rhombohedral Hg2Pb3Se5 [#160] was studied in GW (G₀W₀@r2SCAN), where its calculated minimum direct energy gap equals 1.089 eV.
Within HSE06+D3(BJ), Hf3S3SeTe2 [P31m] is found to have a calculated minimum direct energy gap of 1.583 eV, a Hill shear modulus of 30.50 GPa, an aggregate Young's modulus Y (VRH) of 73.59 GPa, an elastic constant C11 of 132.0 GPa, an elastic constant C12 of 26.04 GPa and an elastic constant C13 of 11.37 GPa.
Within LDA+SOC, InS [R3m] (-3.6% biaxial strain in the (0001) plane, other dimensions held) is found to have a calculated minimum direct energy gap of 1.099 eV. When unstrained InS (orthorhombic, Pnnm) is measured, the smallest direct gap is 2.58 eV (single crystal, 10 K, optical absorption).
Within r2SCANh, monoclinic GaKSe2 [#15] is found to have a calculated minimum direct energy gap of 3.519 eV.
LiMgH3 [R3c] was studied in M08-SO, where its calculated minimum direct energy gap equals 8.020 eV.
Within DD-PBE0, reidite (ZrSiO4) [I41/a] (+1.6% biaxial strain in the (001) plane) is found to have a calculated minimum direct energy gap of 6.588 eV.
InAlPSb [Pmm2] (at 6 GPa) was studied in DFT (r2SCAN), where its calculated minimum direct energy gap equals 0.766 eV.
Within hybrid DFT (HSE06), orthorhombic Al2SSe2 [#44] is found to have a calculated minimum direct energy gap of 3.297 eV.
Within PBEsol0, B3 ZnO (+2.4% uniaxial strain along [001], other dimensions held) is found to have a calculated minimum direct energy gap of 2.993 eV, an E_strained − E_unstrained of 3.876 meV per atom and an axial stress under uniaxial loading (tensile positive) of 4.428 GPa. In experiments on unstrained ZnO (zinc blende, F-43m), the band gap is 3.27 eV.
Sc3Y2N5 [Immm] was studied in DFT (r2SCAN), where its calculated minimum direct energy gap equals 0.927 eV.
rhombohedral SnPbSSe [#160] (+0.8% biaxial strain in the (0001) plane) was studied in hybrid DFT (HSE06), where its calculated minimum direct energy gap equals 0.262 eV, its E_strained − E_unstrained equals 0.640 meV per atom and its avg. in-plane stress (+ = tension) equals 0.542 GPa.
monoclinic ZnCdMg2O4 [#8] (+0.5% biaxial strain in the (001) plane) was studied in HISS, where its calculated minimum direct energy gap equals 3.814 eV.
BiAlO3 [P4mm] (at 10 GPa) was studied in WC, where its calculated minimum direct energy gap equals 2.064 eV.
Within DFT (r2SCAN), trigonal Al3BN3P [#156] is found to have a calculated minimum direct energy gap of 1.944 eV.
Within hybrid DFT (HSE06), rhombohedral ZnHgSe2 [#160] is found to have a calculated minimum direct energy gap of 0.574 eV.
4H-SnS2 (+4.5% biaxial strain in the (0001) plane) was studied in rev-vdW-DF2, where its calculated minimum direct energy gap equals 0.480 eV. As measured, unstrained SnS2 (P-3m1) has a smallest direct gap of 2.88 eV (optical measurement).
orthorhombic AlCuO2 [#33] was studied in DFT-PBEsol, where its calculated minimum direct energy gap equals 0.628 eV.
tetragonal GaCuSiSe4 [#82] was studied in hybrid DFT (HSE06), where its calculated minimum direct energy gap equals 2.644 eV.
rhombohedral AlInSc2N4 [#160] was studied in r2SCAN0, where its calculated minimum direct energy gap equals 3.804 eV.
rhombohedral B4PAsSb2 [#160] was studied in DSH, where its calculated minimum direct energy gap equals 1.998 eV.
Within DFT (LDA), orthorhombic Ag2CaGeS4 [#23] (remark: doubtful: the gap is so narrow that the bands may be crossed or inverted) is found to have a calculated minimum direct energy gap of 0.107 eV.
Within r2SCAN+D3(BJ), tetragonal AlAuSe2 [#84] (on the lattice of AgAlSe2) is found to have a calculated minimum direct energy gap of 3.464 eV.
stannite-type CdCu2SiTe4 (+1% biaxial strain in the (110) plane) was studied in r2SCAN+D3(BJ)-ATM, where its calculated minimum direct energy gap equals 0.700 eV.
Within hybrid DFT (HSE06), rhombohedral BaLi4Sb2 [#166] is found to have a calculated minimum direct energy gap of 1.674 eV.
Within evGW0@PBEsol, tetragonal Cd2RbCsP2 [#99] (on the lattice of CsRbCd2As2) is found to have a calculated minimum direct energy gap of 0.985 eV.
Within hybrid DFT (HSE06), KAcPb2Se4 [I4/mmm] is found to have a calculated minimum direct energy gap of 1.526 eV.
Within sX-LDA, rhombohedral Mg3ZnS3Se [#160] (+1.5% biaxial strain in the (11-20) plane, other dimensions held) is found to have a calculated minimum direct energy gap of 2.665 eV.
Within hybrid DFT (HSE06), wolframite-type TaInO4 is found to have a calculated minimum direct energy gap of 5.509 eV.
tetragonal Ag2SeI4 [#87] (on the lattice of Ag2TeI4) was studied in WC, where its calculated minimum direct energy gap equals 1.352 eV.
rhombohedral Hg2Mg2S3Se [#160] (-3% biaxial strain in the (11-20) plane, other dimensions held) was studied in HISS, where its calculated minimum direct energy gap equals 1.588 eV, its E_strained − E_unstrained equals 19.68 meV per atom and its avg. in-plane stress (+ = tension) equals -4.471 GPa.
Within DFT (LDA), orthorhombic SiS2 [#72] is found to have a calculated minimum direct energy gap of 3.112 eV.
Within optB88-vdW, monoclinic Al3GaP3Sb [#8] (at 4 GPa) is found to have a calculated minimum direct energy gap of 0.344 eV.